First-principles data

1. ordered Ta0.5Nb0.5VSi2 in No. 47, at 2.5 gigapascals: DFT-LDA electronic density of states near the Fermi level (within about 0.2 eV) 0.617 states/eV per atom
2. FeCoNiPb in No. 216: WC calculated band gap 0.00 eV
3. SrIr2 in No. 227: optB88-vdW electronic density of states near the Fermi level (within about 0.2 eV) 1.040 states/eV per atom
4. Ag2Au2PF in P4mm, at 10 GPa: DFT-LDA unit-cell edge length a 3.799 Å, unit-cell edge length c 6.175 Å, calculated density 12.29 g/cm³, nearest-neighbor distance averaged over all atoms 2.355 Å, average of the 12 shortest interatomic distances from the Au site 2.718 Å
5. NaMnAs in P4/nmm, +6.75% shear strain between [110] and [001]: DFT (PBE) nearest-neighbor distance averaged over all atoms 2.684 Å, shortest Na–X distance (X in the first shell) 3.014 Å, d_max from Na to its first coordination shell 3.794 Å
6. Cs2MnCl6 in No. 225: HSE03 net spin moment 0.33 μB/atom
7. MnCrF4 in Cmmm: PET-OMat-S (machine-learned potential) (remark: without LO-TO splitting) maximum zone-center phonon frequency (no LO-TO splitting) 477 1/cm
8. t-elemental selenium, uniaxially strained by +0.8% along [11-20]: PBE+D4 average volume per atom 24.4 Å^3/atom [measured: unstrained Se (P3121): volume = 27.26 Å³/atom (diffraction)]
9. ordered WS1.25Se0.75 in No. 156: vdW-DF-cx calculated direct band gap 0.968 eV
10. InGaAlAs3 in No. 156: DFT-LDA lowest q = 0 optical phonon frequency ν_opt (minus sign if imaginary) 44.79 1/cm
11. B6PN5 in No. 157: DFT (PBEsol) formation enthalpy -0.87 eV/atom
12. Ba3ZrTi2O9 in No. 99, (001) plane strained biaxially by +1%: rigid-ion Morse (force field) (remark: doubtful) E_strained − E_unstrained 2.417 meV per atom, ⟨σ∥⟩ (tension positive) 2.801 GPa
13. GaAlAs2 in P3m1, at 20 GPa: HSE06@PBE calculated direct band gap 2.502 eV
14. MgCd2S3 in No. 44, same cell size and shape as MgCd2Se3: SCAN conduction-band effective mass 0.19 m0
15. Fe4O3F5 in No. 38, uniaxially strained by -0.75% along [010]: DFT (PBEsol) net spin moment 0.03 μB/atom
16. Ag2SeP in R-3m: PET-OMat-S (machine-learned potential) average volume per atom 19.3 Å^3/atom
17. ordered Mg0.75Cd0.25 in No. 221: SCAN electronic density of states near the Fermi level (within about 0.2 eV) 0.384 states/eV per atom, average band velocity magnitude at EF 10.52 10⁵ m/s
18. YTaO4 in P-4m2, at 12 GPa: DFT-LDA calculated direct band gap 2.804 eV [measured: YTaO4 (C2/c) at ambient pressure: optical gap = 5.0 eV (single crystal, absorption edge from Tauc plots of polarized transmittance)]
19. Ni2CuZn3 in No. 123, (110) plane strained biaxially by -1%: RPBE average volume per atom 12.7 Å^3/atom
20. InGa5Te6 in No. 8: PET-MAD-S 1.6+D3(BJ) (machine-learned potential) formation enthalpy -0.44 eV/atom
21. HfSnS2Se2 in No. 6, at 1 gigapascals: rev-vdW-DF2 average volume per atom 24.0 Å^3/atom
22. cubic antiperovskite Cu3PdN, under biaxial strain of +3% in the (110) plane, other dimensions fixed: WC (remark: doubtful) ⟨σ∥⟩ (tension positive) 10.82 GPa
23. ordered NiAs0.5Sb0.5 in No. 187, at 6 gigapascals: DFT (PBEsol) electronic density of states near the Fermi level (within about 0.2 eV) 0.474 states/eV per atom, average band velocity magnitude at EF 6.156 10⁵ m/s
24. Ba3Pb2O7 in No. 139: MACE-MPA-0+D3(BJ) (machine-learned potential) Hill shear modulus 44.96 GPa, Hill-averaged Young's modulus 115.5 GPa, Poisson's ratio (Voigt–Reuss–Hill average) 0.284, aggregate compressional wave velocity VP 4.451 km s⁻¹, aggregate shear-wave velocity VS 2.443 km s⁻¹, θD^el 313.9 K
25. Zr4Co7Ge6 in No. 229: DFT-LDA average volume per atom 13.5 Å^3/atom
26. PtNiSi2 in No. 26, -3.6% uniaxial deformation along [010], cell otherwise fixed: DFT (PBEsol) electronic density of states near the Fermi level (within about 0.2 eV) 0.209 states/eV per atom, E_strained − E_unstrained 16.57 meV per atom, uniaxial tensile stress (negative in compression) -11.58 GPa
27. ordered SnHf0.5Ti0.5O3 in No. 25, same cell size and shape as Ge2HfTiO6: DFT (PBE) (remark: doubtful: the result may have an error that comes from the set-up or the analysis) conduction-band effective mass 1.34 m0
28. NbW2MoSe8 in Pmm2, -2% uniaxial strain along [001]: rev-vdW-DF2 average volume per atom 20.6 Å^3/atom
29. ordered W0.5Mo0.5STe in No. 187: PBE+D3(BJ) average volume per atom 20.4 Å^3/atom
30. Fe2CoNi5 in No. 47, (100) plane strained biaxially by -2.4%: SevenNet-0 (machine-learned potential) E_strained − E_unstrained 6.151 meV per atom, ⟨σ∥⟩ (tension positive) -3.729 GPa
31. HfPtSi2 in No. 31: DFT (PBEsol) average volume per atom 15.2 Å^3/atom
32. GaTe, sheet, -0.5% biaxial strain in its plane: DFT (PBEsol) directionally averaged hole effective mass (harmonic mean) 0.322 m0, E_strained − E_unstrained 0.470 meV per atom, mean normal membrane stress (tension positive) -0.281 N/m